| Formula | Space group | Theory | Bulk modulus [GPa] | experimental value |
|---|---|---|---|---|
| In2Ga3AsSb4 | Cm | PET-OMat-S (machine-learned potential) | 43 | - |
| Hf1 O5 W1 | Pmc2₁, No. 26 | MACE-MPA-0 (machine-learned potential) | 35 | - |
| Mo4S4Se3Te | Pm | PET-OMAD-S+D3(BJ) (machine-learned potential) | 75 | - |
| Al2 As1 Ga2 In2 Sb5 | Pm, No. 6 | PET-OMat-S+D3(BJ) (machine-learned potential) | 49 | - |
| Al1 N2 Sc1 | Pmmn, No. 59 | DFT (PBEsol) | 231 | - |
| Ni | - | DFT (PBE) | 197 | bulk modulus 176 GPa (fcc, polycrystal) |
| As1 Nb1 P1 Ta1 | Imm2, No. 44 | PET-OMAD-S (machine-learned potential) | 177 | - |
| Al1 Au1 La1 Mg1 | F-43m, No. 216 | revPBE | 57 | - |
| Al1 In3 Sb4 | Cm, No. 8 | SevenNet-l3i5+D3(BJ) (machine-learned potential) | 44 | - |
| In1 Te1 | I4/mcm, No. 140 | DFT (PBEsol) | 28 | bulk modulus 28.7 GPa (high-pressure diffraction) |
| D03 Mg₃La | - | DFT (r2SCAN) | 39 | - |
| Cu1 Ga1 Se1 Te1 | Cc, No. 9 | MACE-MPA-0 (machine-learned potential) | 51 | - |